Simulation summary

Q: What does HSE06, of the electrons alone, at long wavelengths give for ScLa3O6 in P21/c?
A: The birefringence magnitude is 0.064 and the refractive index n is 2.044.

Task: estimate the r²SCAN, of the electrons alone, at long wavelengths result for AgSb2Se3Cl in P21/m.
Answer: birefringence magnitude 1.264 and refractive index n 3.774

Task: estimate the r²SCAN, of the electrons alone, at long wavelengths result for Li4Ge4Te3Se3 in Cm.
Answer: birefringence magnitude 1.639 and refractive index n 4.012

Q: What does r²SCAN, of the electrons alone, at long wavelengths give for NaSnSbTe3 in P3m1?
A: The birefringence magnitude is 1.633 and the refractive index n is 4.480.

Task: estimate the r²SCAN, of the electrons alone, at long wavelengths result for AlLiF4 in I-4.
Answer: birefringence magnitude 0.000 and refractive index n 1.200

Q: What does r²SCAN, of the electrons alone give for BaTl2I4 in I4/mmm?
A: The birefringence magnitude is 0.007 and the refractive index n is 2.313.

Task: estimate the r²SCAN, of the electrons alone, at long wavelengths result for NbO2Cl in P21/m.
Answer: birefringence magnitude 0.074 and refractive index n 2.004

Q: What does HSE06, of the electrons alone, at long wavelengths give for Sr4CaO9 in I4/mmm?
A: The birefringence magnitude is 0.068 and the refractive index n is 1.747.

Task: estimate the r²SCAN, of the electrons alone, at long wavelengths result for SbSeI in Pnma.
Answer: birefringence magnitude 0.854 and refractive index n 2.990

Q: What does PBEsol+U, of the electrons alone, at long wavelengths give for CuBaF4 in Cmc21?
A: The birefringence magnitude is 0.061 and the refractive index n is 1.648.

Q: What does r²SCAN, of the electrons alone, at long wavelengths give for AlLiI4 in I-4?
A: The birefringence magnitude is 0.022 and the refractive index n is 1.856.

Q: What does r²SCAN, of the electrons alone, at long wavelengths give for ZrS3 in P21/m?
A: The birefringence magnitude is 0.565 and the refractive index n is 2.641.

Task: estimate the r²SCAN, of the electrons alone result for NbTaO2Cl4 in P-1.
Answer: birefringence magnitude 0.548 and refractive index n 2.224

Task: estimate the r²SCAN, of the electrons alone, at long wavelengths result for DyOBr in P4/nmm.
Answer: birefringence magnitude 0.152 and refractive index n 1.981

Q: What does r²SCAN, of the electrons alone, at long wavelengths give for cubic ZnIn2S4 in Fd-3m?
A: The birefringence magnitude is 0.000 and the refractive index n is 2.551.
When ZnIn2S4 (R3m) is measured, the refractive index is 2.5 (single crystal, at 480 nm, interference fringes at 10 micrometre wavelength).

Q: What does r²SCAN, of the electrons alone, at long wavelengths give for NaAlS2 in C2/c?
A: The birefringence magnitude is 0.048 and the refractive index n is 1.974.

Q: What does HSE06, of the electrons alone, at long wavelengths give for KClO3 phase I?
A: The birefringence magnitude is 0.100 and the refractive index n is 1.449.
In the lab, it shows a size of the birefringence of 0.115 (at 589 nm) and a refractive index of 1.409 (monoclinic, at 589 nm, lower of two listed indices).

Q: What does r²SCAN, of the electrons alone, at long wavelengths give for MgS in F-43m?
A: The birefringence magnitude is 0.000 and the refractive index n is 1.940.
Experiment gives MgS (Fm-3m) a refractive index of 2.271 (at 589 nm, 298 K).

Task: estimate the r²SCAN, of the electrons alone, at long wavelengths result for CsSbS2 in C2/c.
Answer: birefringence magnitude 0.724

Q: What does r²SCAN, of the electrons alone, at long wavelengths give for ThSrN2 in P63/mmc?
A: The birefringence magnitude is 0.152 and the refractive index n is 2.623.

Task: estimate the HSE06, of the electrons alone, at long wavelengths result for Ti2BiKO6 in R3.
Answer: birefringence magnitude 0.290 and refractive index n 2.002

Task: estimate the r²SCAN, of the electrons alone, at long wavelengths result for SiO2 in I4/m.
Answer: birefringence magnitude 0.002 and refractive index n 1.468
In experiments on SiO2 (phase not stated), the size of the birefringence is 0.009. In experiments on SiO2 (quartz, P3121), the refractive index is 1.553 (at 589.3 nm, 293 K).

Task: estimate the r²SCAN, of the electrons alone, at long wavelengths result for Ge2Sb2Se3S2 in P-3m1.
Answer: birefringence magnitude 1.582 and refractive index n 4.958

Q: What does r²SCAN, of the electrons alone, at long wavelengths give for Be3Li2K2F10 in P21212?
A: The birefringence magnitude is 0.016 and the refractive index n is 1.293.